dimanganese phosphide in P-62m (without spin polarization) was studied in AM05, where its V/N equals 10.6 Å³ per atom. Experimentally, Mn2P (P-62m) has a volume of 12.26 Å³/atom (diffraction).
Within rVV10, RbPbI2Br in P4/mmm (under 2 GPa) is found to have a hole effective mass (harmonic mean over directions) of 0.111 m₀.